Q: What does BLYP give for marcasite-type RuAs$_{2}$?
A: The lattice constant a is 5.556 Å, the lattice constant b is 6.351 Å and the lattice constant c is 3.106 Å.
In the lab, it shows a = 5.428, b = 6.183, c = 2.969 Å (diffraction, on the paper's own axes).

Q: What does B3LYP give for tetragonal TlSe (r2SCAN+rVV10 optimized structure)?
A: The calculated least direct gap is 1.53 eV.
In the lab, TlSe (I4/mcm) shows a smallest direct gap of 0.99 eV (in the basal plane, polarised optical measurement).

Q: What does SCAN give for ZrGeO$_{4}$ [I4$_{1}$/a]?
A: The lattice constant a is 4.874 Å and the lattice constant c is 10.588 Å.
Measurements on ZrGeO4 (I41/a) find a = 4.866, c = 10.55 Å (X-ray diffraction).

Q: What does PBEsol give for TaCaO$_{2}$N [Pmc2$_{1}$]?
A: The calculated least direct gap is 1.62 eV.
Measurements on TaCaO2N (orthorhombic perovskite, Pnma) find a band gap of 2.47 eV (powder, UV-vis diffuse reflectance).

Q: What does HISS give for scheelite-type MoSrO$_{4}$ (r2SCAN-optimized structure)?
A: The calculated band gap is 5.97 eV.

Q: What does vdW-DF3-opt2 give for GaTi$_{2}$ [P6$_{3}$/mmc]?
A: The magnetic moment is 0.00 μB per atom.

Q: What does r²SCAN+D3 give for orthorhombic Ni$_{4}$B$_{3}$?
A: The lattice constant a is 11.782 Å, the lattice constant b is 2.968 Å and the lattice constant c is 6.483 Å.
As measured, Ni4B3 (Pnma) has a = 11.954, b = 2.982, c = 6.568 Å (diffraction, on the paper's own axes).

Q: What does PET-MAD (a learned potential that was trained on r²SCAN), at its own relaxed structure and not DFT's give for wurtzite MgTe [P6$_{3}$mc]?
A: The formation energy is -1.08 eV per atom.
When it is measured, the formation enthalpy is -209.3 kJ/mol (wurtzite, 298 K).

Task: estimate the HSEsol result for D022 Ni$_{3}$V.
Answer: volume 10.5 Å³ per atom
Experiment gives it a volume of 11.31 Å³/atom (diffraction).

Task: estimate the PBE+D3 result for hercynite (Al$_{2}$FeO$_{4}$) (remark: D3 may have made this false).
Answer: lattice constant a 8.155 Å
Experimentally, it has a = 8.15 Å (hercynite, spinel, 298 K, X-ray diffraction).

Task: estimate the G0W0 from r²SCAN result for BiAgCs$_{2}$Cl$_{6}$ double perovskite [Fm-3m] (r2SCAN+rVV10 optimized structure).
Answer: calculated least direct gap 4.56 eV

Q: What does vdW-DF-cx give for SrNa$_{2}$GeS$_{4}$ [R3c]?
A: The volume is 23.1 Å³ per atom.
In experiments on it, the volume is 23.15 Å³/atom (296 K, diffraction).

Q: What does vdW-DF3-opt2 give for CaB4O7 [P21/c]?
A: The formation energy is -2.77 eV per atom.
In the lab, it shows a formation enthalpy of -798.8 kcal/mol, or -2.887 eV/atom (single crystal, 298 K).

Q: What does r²SCAN+rVV10 give for CrSb$_{2}$ [Pnnm]?
A: The volume is 23.1 Å³ per atom.
Experiment gives it a volume of 22.59 Å³/atom (diffraction).

Task: estimate the PBEsol, harmonic, on the crystal relaxed again in that result for Nb$_{6}$K$_{4}$O$_{17}$ [Pna2$_{1}$] (remark: without LO-TO splitting).
Answer: highest zone-center phonon 902 cm⁻¹

Q: What does r²SCAN0 give for TbB$_{4}$ [P4/mbm]?
A: The elastic constant C33 is 475 GPa, the elastic constant C44 is 118 GPa and the elastic constant C66 is 145 GPa.

Q: What does HSE06+D3 give for CaZn2 [Imma]?
A: The volume is 20.1 Å³ per atom.

Q: What does LDA give for In₂EuAs₂ [P6₃/mmc]?
A: The calculated band gap is 0.00 eV.
Measurements on In2EuAs2 (P63/mmc) find a band gap of 0.1 eV (doped, infrared interband onset).

Task: estimate the B3LYP result for xenotime-type ScPO$_{4}$.
Answer: lattice constant a 6.643 Å and lattice constant c 5.820 Å
In experiments on ScPO4 (I41/amd), a = 6.571, c = 5.789 Å (xenotime (zircon-type) tetragonal, 300 K, powder XRD).

Task: estimate the HSEsol result for SnZrS$_{3}$ [Pnma].
Answer: calculated least direct gap 1.45 eV
In the lab, SnZrS3 (Pnma) shows a band gap of 1.16 eV (powder, optical measurement).

Q: What does revPBE+D3 give for cubic CaF$_{2}$?
A: The TO phonon at Γ is 233 cm⁻¹.
Measurements on it find a zone-centre TO phonon of 257 cm⁻¹ (fluorite, F1u mode, infrared).

Task: estimate the RPBE result for Al$_{2}$ZnO$_{4}$ spinel.
Answer: isotropic shear modulus 96.6 GPa, isotropic Young's modulus 245 GPa, isotropic Poisson's ratio 0.268, elastic constant C11 257 GPa, elastic constant C12 136 GPa and elastic constant C13 136 GPa
Experiment gives it a shear modulus of 95.1 GPa (gahnite, Voigt-Reuss-Hill average, Brillouin scattering), a Young's modulus of 282 GPa (polycrystal), a C11 of 295 GPa (spinel, single crystal, 298 K, Brillouin scattering) and a C12 of 163 GPa (spinel, single crystal, 298 K, Brillouin scattering).

Q: What does PBE+D3 give for calcite CaCO3 [R-3c]?
A: The isotropic shear modulus is 32.6 GPa, the isotropic Young's modulus is 86.0 GPa, the isotropic Poisson's ratio is 0.318, the elastic constant C11 is 154 GPa, the elastic constant C12 is 61.9 GPa and the elastic constant C13 is 57.1 GPa.
As measured, CaCO3 (R-3c) has a shear modulus of 32 GPa (calcite, 298 K, polycrystalline average), a Young's modulus of 84 GPa (calcite, polycrystal, quasi-isotropic average), a Poisson's ratio of 0.314 (calcite, 298 K, Hill average of single-crystal stiffnesses, ultrasonic pulse), a C11 of 137.4 GPa (calcite, single crystal, 298 K), a C12 of 53.9 GPa (calcite) and a C13 of 51.1 GPa (calcite).

Q: What does RPBE give for CsCl-type TlBr (remark: negative for an imaginary frequency, so the structure is unstable in this method; without LO-TO splitting)?
A: The highest zone-center phonon is -30 cm⁻¹.
In the lab, it shows a zone-centre TO phonon of 43 cm⁻¹ (infrared reflectivity oscillator fit).